[r²SCAN+D3(BJ)] Hg1 N6 (P2_1/c, no. 14): m_h* (harmonic average over directions) = 2.386 mₑ
[r2SCAN meta-GGA] Cu4ZnCdAl2Te8 (Amm2), +1% biaxial strain in the (001) plane: calculated band-gap energy = 0.00 eV
[DFT (PBEsol)] Ag1 Ta1 (P4/mmm, no. 123): volume = 16.9 Å^3/atom
[r²SCAN+D3(BJ)] AgSb2F12 (silver(II) hexafluoroantimonate) (P-1, no. 2), ε_biax = +0.8% in the (001) plane: calculated band-gap energy = 0.00 eV
[r²SCAN+D3(BJ)] 3R-tantalum disulfide, ε_biax = -1% in the (0001) plane: density of states N(E) averaged over approximately E_F ± 0.2 eV = 0.725 states/eV per atom, mean magnitude of the group velocity on the Fermi surface = 2.778 10⁵ m/s, E(ε) − E(0) = 3.535 meV/atom, average of the two in-plane principal stresses (tension taken as positive) = -2.904 GPa
[PET-OMat-S (machine-learned potential)] Si2CN4 (Aea2), -3% biaxial strain in the (010) plane: E(ε) − E(0) = 14.44 meV/atom, average of the two in-plane principal stresses (tension taken as positive) = -5.699 GPa
[r²SCAN+rVV10] PdAlF6 (C2/m), on the lattice of PdInF6 (remark: doubtful: the average over energy may be far from the value at the Fermi level itself, and can even change the other way): density of states N(E) averaged over approximately E_F ± 0.2 eV = 0.668 states/eV per atom
[rSCAN] ZnS (zinc sulfide) (Pm-3m, no. 221): volume = 15.9 Å^3/atom; vs experiment: ZnS (16-layer polytype, P63mc): volume 19.78 Å³/atom (diffraction)
[GAM] Au1 Cl6 Cs2 Cu1 (I4/mmm, no. 139) (remark: doubtful): ε_∞ (isotropic average) = 8.691, directionally averaged long-wavelength refractive index = 2.948
[r2SCAN meta-GGA] Rh1 Sb1 Ta5 V1 (Pmm2, no. 25): bulk modulus = 203 GPa
[PET-OMat-S (machine-learned potential)] Hf5 Rh4 Sc1 (P4/mmm, no. 123): frequency of the lowest Γ-point optical mode (negative values denote imaginary frequencies) = 36.95 cm⁻¹
[HSE06 hybrid DFT] CaF2 (Fm-3m), +1% uniaxial strain along [111]: electron effective mass = 0.55 mₑ